DFT results

GaAl2NP2 (space group Imm2), at a pressure of 3 GPa by PBEsol+D3(BJ) -> mean atomic volume 16 A^3/atom
YSc5Al4 (space group P4/mmm) by r²SCAN -> mean atomic volume 21 A^3/atom
Ir6Cu3Mg2Zn (space group Cmm2) by r²SCAN -> mean atomic volume 14 A^3/atom
TiSi2C3 (space group I-4m2), -0.75% uniaxial strain along [001] by PBEsol -> mean atomic volume 11 A^3/atom
Zr2N (space group P-3m1) by r²SCAN -> mean atomic volume 16 A^3/atom
ZrAgCu (space group P-6m2) by r²SCAN -> mean atomic volume 17 A^3/atom
SrCaCdAsSb (space group Cmc21), -1% axial strain in the [100] direction by r²SCAN -> mean atomic volume 29 A^3/atom
RbScSe2 (space group R-3m) by PET-MAD-S 1.6 (machine-learned potential) -> mean atomic volume 28 A^3/atom
Y2NbVO8 (space group I-4m2) by r²SCAN -> mean atomic volume 14 A^3/atom
monoclinic As2Te3, -1.5% axial strain in the [001] direction by HSE06+D3(BJ) -> mean atomic volume 26 A^3/atom [experimental value: unstrained As2Te3 (C2/m): volume 28.45 Å³/atom (diffraction)]
ScGaAlN3 (space group P3m1), biaxially strained by -0.75% in the (0001) plane by TM -> mean atomic volume 10 A^3/atom
Y2AsTe (space group R-3m) by HSE06 -> mean atomic volume 27 A^3/atom
VPd3 (space group Pm-3m), biaxially strained by +1.6% in the (111) plane by SevenNet-0 (machine-learned potential) (remark: not the ground state) -> mean atomic volume 15 A^3/atom [experimental value: unstrained VPd3 (I4/mmm): volume 14.34 Å³/atom (diffraction)]
SrZn2Pd3 (space group P6/mmm) by HSE06 -> mean atomic volume 19 A^3/atom
ZrSi2-type HfSi2, biaxially strained by +0.5% in the (010) plane by HSE06 -> mean atomic volume 16 A^3/atom [experimental value: unstrained HfSi2 (Cmcm): volume 16.23 Å³/atom (diffraction)]
CsRb2NbSe3Te (space group Cm), +1% axial strain in the [010] direction by r²SCAN -> mean atomic volume 40 A^3/atom
ZnPb3S3Se (space group R3m) by optB86b-vdW -> mean atomic volume 24 A^3/atom
AgCuCdSiTe4 (space group I-4), biaxially strained by -1% in the (110) plane by CAM-B3LYP+SOC -> mean atomic volume 30 A^3/atom
TiW2Pt2Al3 (space group P4mm) by HSE06 -> mean atomic volume 15 A^3/atom
Li3AgI4 (space group I-42m) by SevenNet-0 (machine-learned potential) -> mean atomic volume 34 A^3/atom
TiNbMnRu (space group Cmm2) by PBEsol -> mean atomic volume 14 A^3/atom
infinite-layer CaCuO2, biaxially strained by +0.8% in the (110) plane by WC -> mean atomic volume 12 A^3/atom
Hg4S3Se (space group Pmm2) by PBEsol -> mean atomic volume 26 A^3/atom
Mg4Mn4Si3Ge (space group I4mm), +1.5% uniaxial strain along [110] by TM (remark: not the ground state; doubtful: the cell isn't fully relaxed) -> mean atomic volume 15 A^3/atom
Lu3TaO7 (space group C2221) by SevenNet-l3i5 (machine-learned potential) -> mean atomic volume 13 A^3/atom
Ba2Cd2P2O (space group I4/mmm) by r²SCAN -> mean atomic volume 25 A^3/atom
wurtzite CdSe (space group P63mc) by r²SCAN -> mean atomic volume 29 A^3/atom [experimental value: volume 28.05 Å³/atom (diffraction)]
SiGe5P8 (space group Cc) by r²SCAN -> mean atomic volume 22 A^3/atom
Ti3RuZn2 (space group P4/mmm) by HSE06 -> mean atomic volume 15 A^3/atom
Ca4BiSeSI (space group I-4m2) by MS-PBEl -> mean atomic volume 31 A^3/atom
SnMoS4 (space group Cm) by optPBE-vdW -> mean atomic volume 22 A^3/atom
Sc2InGaN4 (space group P2/m), +0.8% biaxial strain in the (001) plane by PBEsol -> mean atomic volume 11 A^3/atom